* Zn2C(001) slab (space group #136), slab thickness = 4.9 Å: DFT-PBEsol surface energy 1.74 J/m2
* SnSi7C8 (space group F-43m), neutral H interstitial, 32-atom cell: DFT-PBE theoretical maximum bandgap in the neighbourhood of the Fermi energy 1.143 eV, theoretical energy of the lowest unoccupied state relative to the highest occupied state 0.000 eV
* Sc4AlInN6 (space group C2): PET-OMat-S (machine-learned potential) Hill shear modulus 124.4 GPa, E_VRH 307.6 GPa, maximum phonon frequency at Γ (simulation cell) 631.0 1/cm, excess enthalpy over a mechanical mixture of C2/m Sc2InN3 and C2/m Sc2AlN3 17.91 meV atom⁻¹
* aurostibite (gold diantimonide), (001) facet, slab thickness = 10.2 Å: DFT-PBE mean nearest-neighbour distance 2.747 Å, film thickness t from the outermost nuclear positions 8.142 Å, closest atom–atom distance 2.723 Å
* ordered Hf0.5Ti0.5Si2 (space group #38): vdW-DF-C09 DOS near E_F (about ±0.2 eV) 0.226 states/eV per atom
* KO3Cl phase II (space group #160), Sr dopant on a K site, 1 in every 7 substituted: DFT-PBE (remark: doubtful: it includes the strain energy of another functional's geometry) substitutional energy 0.36 eV
* hcp copper(0001) slab (space group #194), slab thickness = 16.6 Å: SCAN theoretical E_g 0.00 eV [measured: bulk Cu (Fm-3m): band gap 0 eV (a metal, no gap)]
* GaSe, sheet: DFT (LDA) (remark: doubtful: it includes the strain energy of another functional's geometry) E_f -0.50 eV atom⁻¹